When strontium vanadium oxide (SrV$_4$O$_8$) in C2/m, #12 is calculated with spin-polarised G₀W₀@HSE06, the height of the lowest empty d state above the conduction band bottom from one-shot GW on top of HSE06 is 0.00 eV.

We ran r2SCAN+U on Ca8Zn3CoSi8O28 in P-4 (remark: the magnetic order is undecided) and found that its net magnetization is 0.06 μ_B/atom.

We ran AFQMC on the volume (with the RPA's size correction) on strontium magnesium fluoride (SrMgF$_4$) in Cmc2$_1$, #36 and found that its bulk modulus K calculated with AFQMC is 70.7 GPa, its V$_0$ (AFQMC) is 13.32 Å³/atom and its volume correction ΔV/V from AFQMC is 0.4 %. Experiment gives SrMgF4 (P21) a volume of 13.31 Å³/atom (298 K, diffraction).

We ran DFT (r2SCAN) on a (100) slab of calcium zinc oxide (Ca$_3$ZnO) in Pm$\bar{3}$m, #221 and found that its γ$_{surf}$ is 0.63 J/m^2.